orthorhombic PtPdGeSi (100) in Pmn2_1, 3.6 Å slab; DFT (LDA); average DOS within approximately ±0.2 eV of the Fermi level: 0.564 states/eV per atom
WMo3Se2Te6 in Pm, neutral Te-on-Se antisite (next to 1 Mo and 2 W), 24-atom cell; DFT-HSE06; calculated largest Eg near the Fermi energy: 1.182 eV; calculated energy gap between occupied and unoccupied states: 1.182 eV
rhombohedral NiBr2 in R-3m, sheet, 2-layer; PBE+D3(BJ); cleavage energy Ecl: 0.26 J/m2
ilmenite-type LiNbO3; DFT-PBEsol; volume per atom: 11.0 Å^3/atom [measured: volume 11.26 Å³/atom (diffraction)]
scotlandite (PbSO3), (010) slab, 8.0 Å slab; DFT-PBE; electron affinity χ: 3.42 eV
monoclinic LuTaO4 in Pc; DFT-r2SCAN; calculated direct gap Eg,dir: 4.191 eV
monoclinic CdSbSe3 in C2/m, sheet, number of layers: 1; PBE0@PBE; electron affinity χ: 4.30 eV
trigonal Mg2Zn4Se3Te3 in P3m1, Mg_{i}⁰, 36-atom supercell, elemental reference states; PBE+D3 (remark: doubtful: it includes the strain energy of another functional's geometry); formation energy E_f: 1.14 eV